Simulation summary

According to PBEsol+D3, MgCl2 (P42/mnm) (-2% biaxial strain in the (001) plane) has a hole effective mass mh* harmonically averaged over directions of 1.325 m_0, an E_strain of 4.328 meV/atom and a direction-averaged in-plane stress σip (positive for tension) of -1.602 GPa.
At the GLLB-SC level, rhombohedral CdBe3SSe3 (R3m) shows a hole effective mass mh* harmonically averaged over directions of 0.497 m_0.
At the DFT-PBE level, tetragonal AlTaO4 (P-4m2) (remark: doubtful) shows a hole effective mass mh* harmonically averaged over directions of 1.007 m_0.
According to PBE+D3(BJ), monoclinic InS (C2/m) has a hole effective mass mh* harmonically averaged over directions of 0.311 m_0.
In the lab, ZnS (P63mc) shows a hole mass of 0.49 m_e (in the basal plane, top). According to DFT-PBE, wurtzite ZnS (P63mc) has a hole effective mass mh* harmonically averaged over directions of 0.426 m_0.
At the DFT-r2SCAN level, Pb2SbNbO6 (Pmm2) (remark: doubtful) shows a hole effective mass mh* harmonically averaged over directions of 2.671 m_0.
At the DFT-PBE level, rhombohedral ordered Mg0.5Zn0.5O (R3m) (remark: doubtful) shows a hole effective mass mh* harmonically averaged over directions of 0.717 m_0.
At the r²SCAN+rVV10 level, h-BN (-1% uniaxial deformation along [1-100]) (remark: doubtful) shows a hole effective mass mh* harmonically averaged over directions of 0.982 m_0.
According to DFT-PBE, cubic BaTiO3 ((001) in-plane biaxial strain of -1.5%) (remark: doubtful) has a hole effective mass mh* harmonically averaged over directions of 1.152 m_0.
According to DFT-r2SCAN, monoclinic YLuSi2O7 (C2) (remark: doubtful) has a hole effective mass mh* harmonically averaged over directions of 2.546 m_0.
At the SCAN level, tetragonal LaAgTi2O6 (P4/mmm) (remark: doubtful) shows a hole effective mass mh* harmonically averaged over directions of 1.507 m_0.
At the DFT-PBEsol level, orthorhombic NaZnHBr2 (Pmmm) (under an applied pressure of 5 GPa) shows a hole effective mass mh* harmonically averaged over directions of 0.756 m_0.
At the r²SCAN+D3(BJ) level, beta-SiBr4 ((100) in-plane biaxial strain of +1%) shows a hole effective mass mh* harmonically averaged over directions of 2.264 m_0, an E_strain of 0.202 meV/atom and a direction-averaged in-plane stress σip (positive for tension) of 0.143 GPa.
In experiments on SiC (6H, P63mc), the hole mass is 1 m_e (p-type, Hall measurements). According to GLLB-SC, moissanite-6H (SiC) (+1% [11-20] uniaxial strain, lateral dimensions fixed) has a hole effective mass mh* harmonically averaged over directions of 0.647 m_0.
According to DFT-PBEsol, orthorhombic InGaAlN3 (Imm2) has a hole effective mass mh* harmonically averaged over directions of 0.368 m_0, a G_VRH of 85.19 GPa, a Hill-averaged Young's modulus of 219.4 GPa, a Poisson's ratio (Voigt–Reuss–Hill average) of 0.288 and a Vickers hardness (empirical model) of 12.86 GPa.
At the DFT-PBE level, CdSnO3 (C2/m) (-1% biaxial strain in the (001) plane) (remark: doubtful) shows a hole effective mass mh* harmonically averaged over directions of 2.093 m_0.
According to r²SCAN+D3(BJ)-ATM, trigonal MgIn2HfO6 (P-3m1) (+2.25% uniaxial deformation along [11-20]) (remark: doubtful) has a hole effective mass mh* harmonically averaged over directions of 1.958 m_0.
At the LAK level, monoclinic ScAlO3 (Cm) (-2.4% uniaxial deformation along [100]) (remark: doubtful) shows a hole effective mass mh* harmonically averaged over directions of 1.570 m_0.
According to DFT-PBEsol, Li8PbO6 (R-3) (at 2.5 GPa) has a hole effective mass mh* harmonically averaged over directions of 1.565 m_0.
At the PBE+D3(BJ) level, trigonal ordered In0.125Ga0.875Se (P3m1) shows a hole effective mass mh* harmonically averaged over directions of 0.191 m_0.
At the DFT-PBE level, Ba2TiSnO6 (Amm2) (+2% uniaxial strain along [001], other dimensions held) (remark: doubtful) shows a hole effective mass mh* harmonically averaged over directions of 1.224 m_0.
According to LDA (VWN), hexagonal AlN (P6_3/mmc) has a hole effective mass mh* harmonically averaged over directions of 1.908 m_0.
Measurements on GaN (hexagonal, P63mc) find a hole mass of 0.8 m_e (300 K). According to TASK, β-GaN has a hole effective mass mh* harmonically averaged over directions of 0.403 m_0.
According to mBJ, trigonal Mg2ZnO3 (P-3m1) (+3% [0001] uniaxial strain, lateral dimensions fixed) has a hole effective mass mh* harmonically averaged over directions of 1.374 m_0.
According to DFT-PBEsol, trigonal Pb2HgS3 (P3m1) has a hole effective mass mh* harmonically averaged over directions of 0.801 m_0.
Measurements on unstrained NiPS3 (monoclinic layered honeycomb, C2/m) find an ordered moment of 1.05 μB (for Ni, quoted from earlier experiment). According to DFT-r2SCAN, NiPS3 (C2/m) (+1% biaxial strain in the (001) plane, other dimensions held) has a hole effective mass mh* harmonically averaged over directions of 1.048 m_0 and a highest spin moment of any atom of 1.369 μ_B.
At the DFT-PBEsol level, monoclinic YGaAl2N4 (C2/m) (+1% uniaxial deformation along [100]) shows a hole effective mass mh* harmonically averaged over directions of 0.456 m_0, an E_strain of 1.238 meV/atom and a stress along the uniaxial loading direction (positive for tension) of 4.029 GPa.
At the DFT-PBE level, BiSbO4 (Cmmm) shows a hole effective mass mh* harmonically averaged over directions of 0.708 m_0.
According to DFT-PBE, ScPb2SbO6 (P4/mmm) has a hole effective mass mh* harmonically averaged over directions of 0.651 m_0, a G_VRH of 77.68 GPa, a Hill-averaged Young's modulus of 196.8 GPa, an elastic tensor component C11 of 239.5 GPa and an elastic tensor component C12 of 93.38 GPa.
At the DFT-r2SCAN level, FePI (Pmn21) shows a hole effective mass mh* harmonically averaged over directions of 0.651 m_0, a G_VRH of 65.02 GPa, a Hill-averaged Young's modulus of 156.4 GPa, a Poisson's ratio (Voigt–Reuss–Hill average) of 0.203 and a polycrystalline longitudinal sound velocity of 5.186 km/s.
At the optB88-vdW level, W2Se3S (Cm) (+1.5% biaxial strain in the (100) plane) shows a hole effective mass mh* harmonically averaged over directions of 0.769 m_0, an E_strain of 6.478 meV/atom and a direction-averaged in-plane stress σip (positive for tension) of 3.276 GPa.
According to GLLB-SC, CuPt-ordered In0.5Ga0.5P ((0001) in-plane biaxial strain of -1.5%) has a hole effective mass mh* harmonically averaged over directions of 0.231 m_0.